First-principles data

## Ru₂GeSn (P4/mmm)
optB88-vdW results
volume: 16 Å³ per atom

## SrLaCo (Cmcm)
PBEsol results
volume: 31 Å³ per atom

## NbW4Mo (P3m1)
r2SCAN results
volume: 16 Å³ per atom

## ZnCd₅SnO₈ (Immm)
PBEsol results
volume: 13 Å³ per atom

## TiCrGa₆ (P4/mmm)
MACE-MPA-0 (machine-learned potential) results
volume: 15 Å³ per atom

## Fe₈Co₆MnNi (Fmmm)
PBEsol results
volume: 11 Å³ per atom

## La₂Y₄LiAg₅ (I4/mmm)
PBEsol results
volume: 24 Å³ per atom

## Ir₈Te₉S₃ (P1)
r2SCAN results
volume: 21 Å³ per atom

## Tm (Fm-3m)
r2SCAN results
remark: doubtful
volume: 35 Å³ per atom
expt.: Tm (P63/mmc): volume = 30.27 Å³/atom (diffraction)

## CoAg (P3m1)
MACE-MPA-0 (machine-learned potential) results
volume: 15 Å³ per atom

## Ga₅PAs₄ (I4̄m2)
PBEsol results
volume: 22 Å³ per atom

## NiHfAs₂ (P4/nmm)
r2SCAN results
volume: 16 Å³ per atom

## Ga₆AlBN₄As₄ (P1)
r2SCAN results
volume: 16 Å³ per atom

## ScCr2W3 (Cm)
HSE06 results
volume: 15 Å³ per atom

## ScAgTiS4 (Imma)
r2SCAN results
volume: 21 Å³ per atom

## Ta₈Rh (I4/mmm)
HSE12s results
volume: 17 Å³ per atom

## CdAt₂ (Fdd2)
r2SCAN results
volume: 46 Å³ per atom

## Hf₂Se₃ (R3̄)
r2SCAN results
volume: 23 Å³ per atom

## CeCo2B2C (I4/mmm)
MACE-MPA-0 (machine-learned potential) results
volume: 11 Å³ per atom

## Cu₂ZnCl₄ (I4̄2m)
PBEsol results
volume: 21 Å³ per atom

## KNaRu₂O₆ (C2/c)
MACE-MPA-0 (machine-learned potential) results
remark: not the ground state; doubtful: it relaxed to a cell whose proportions differ from the given one's by over 8%
volume: 18 Å³ per atom

## UB₂O₆ (C2/c)
rVV10 results
volume: 13 Å³ per atom
expt.: volume = 12.85 Å³/atom (diffraction)

## Sc₂Ti₂Sn₂O (I4/mmm)
r2SCAN results
volume: 18 Å³ per atom

## Pt₂ZnAu (C2/c)
HSE12s results
volume: 15 Å³ per atom